First-principles data

r2SCAN+rVV10 run on Ba2SbBSe5 [No. 8] finished: magnetic moment = 0.00 μ_B/atom
DFT (PBEsol) run on Lu2YFe3Al3 [No. 166] finished: ΔHf = -0.32 eV/atom
r2SCAN meta-GGA run on Li3Zr4As5 [No. 164] finished: ΔHf = -1.09 eV/atom
r2SCAN meta-GGA run on Ag3Co(CN)6-II finished: magnetic moment = 0.00 μ_B/atom
HSE06 hybrid DFT run on KSbB2O6 [Cc] finished: calculated Eg = 5.02 eV
r2SCAN meta-GGA run on K2SiN2 [No. 72] finished: ΔHf = -0.71 eV/atom
r2SCAN meta-GGA run on TlAsTeO6 [No. 149] finished: ρ_calc = 5.99 g/cm3, atomization energy per atom = 3.84 eV/atom
DFT (PBE) run on Al(CN2)(NH2) [Ima2] finished: ΔHf = -0.48 eV/atom
HISS run on Ac3NS3 [No. 161] finished: calculated HISS band gap = 3.63 eV, calculated Eg^dir − Eg (HISS) = 0.04 eV
r2SCAN+rVV10 run on 3R-CaSi2 finished: magnetic moment = 0.00 μ_B/atom
r2SCAN+U run on Ra2TiTcO6 [No. 225] finished: calculated Eg = 0.61 eV
HSE06 hybrid DFT run on B2SeS [No. 166] finished: calculated Eg = 2.62 eV
r2SCAN meta-GGA run on 1T-MnSe2 [P-3m1] (remark: the magnetic order is undecided) finished: highest magnetic moment on any atom = 3.31 μB, magnetization = 0.53 T, unsigned degree of spin polarisation at EF = 99 %, energy advantage of parallel spin alignment over the best alternative arrangement = 4 meV per magnetic atom; vs lab value: MnSe2 (P-3m1): saturation moment per atom = 1.3 μB (monolayer, film, approximate, MBE-grown on GaSe-seeded GaAs); MnSe2 (pyrite, Pa-3): ordered moment = 5 μB (for Mn)
r2SCAN meta-GGA run on UFeCoSi2 [No. 129], ISPIN = 1 finished: cell volume per atom = 14.1 Å^3/atom
r2SCAN+U run on FeOsO4 [No. 14] finished: energy advantage of parallel spin alignment over the best alternative arrangement = -70 meV per magnetic atom
r2SCAN meta-GGA run on TiKrCl3 [No. 194] finished: cell volume per atom = 31.6 Å^3/atom
DFT (PBE) run on La2NiZn5 [No. 38] finished: ΔHf = -0.34 eV/atom
r2SCAN meta-GGA run on Ag2RuSbO6 [R-3] finished: magnetic moment = 0.00 μ_B/atom
DFT (PBE) run on Sc5Be3B12 [No. 187] finished: cell volume per atom = 9.3 Å^3/atom
DFT (PBEsol) run on ZrMnFe [No. 74] finished: highest magnetic moment on any atom = 1.43 μB, magnetization = 0.61 T, unsigned degree of spin polarisation at EF = 13 %, energy advantage of parallel spin alignment over the best alternative arrangement = 46 meV per magnetic atom
r2SCAN+D4 run on C4O4N2SBr2 [No. 15] finished: cell volume per atom = 16.6 Å^3/atom; vs lab value: volume = 17.30 Å³/atom (296 K, diffraction)
the learned potential PET-MAD, at its own relaxed structure and not DFT's run on BaLaAlRuO6 [R3] finished: MLIP-relaxed volume = 11.87 Å^3/atom, ML-potential energy of formation for structures optimised with the same potential = -2.720 eV/atom, ML-potential decomposition energy (negative if stable, all structures relaxed with the same potential) = 109 meV atom⁻¹
r2SCAN+rVV10 run on CsRbPt [F-43m] finished: magnetic moment = 0.00 μ_B/atom
r2SCAN+rVV10 run on HgZnTeCl2 [No. 11], ISPIN = 1 finished: ρ_calc = 5.41 g/cm3, atomization energy per atom = 2.34 eV/atom
HSE06 hybrid DFT run on HfOS [No. 166] finished: calculated Eg = 3.45 eV
DFT (PBE) run on TiNb3S6 [No. 182] finished: magnetic moment = 0.10 μ_B/atom
r2SCAN+rVV10 run on Fe2NCl [No. 33] finished: ρ_calc = 4.36 g/cm3, energy above the lowest-energy combination of other phases = 189 meV atom⁻¹, atomization energy per atom = 4.33 eV/atom
r2SCAN meta-GGA run on RbSrBi [No. 62] finished: ΔHf = -0.88 eV/atom
r2SCAN meta-GGA run on NaCuMn2F8 [No. 2] finished: ρ_calc = 3.85 g/cm3, energy above the lowest-energy combination of other phases = 2 meV atom⁻¹, atomization energy per atom = 4.20 eV/atom
r2SCAN meta-GGA run on CaMoO4 [No. 141] finished: shear modulus μ = 29 GPa, Young's modulus (Y) = 79 GPa; vs lab value: CaMoO4 (I41/a): shear modulus = 39.84 GPa (293 K, Hill average from single-crystal elastic constants), Young's modulus = 103 GPa
DFT (PBE) run on Y2MgFeO6 [No. 14] finished: ΔHf = -2.70 eV/atom
r2SCAN+U+rVV10 run on MnMo2Cl12 [No. 148] finished: magnetic moment = 0.00 μ_B/atom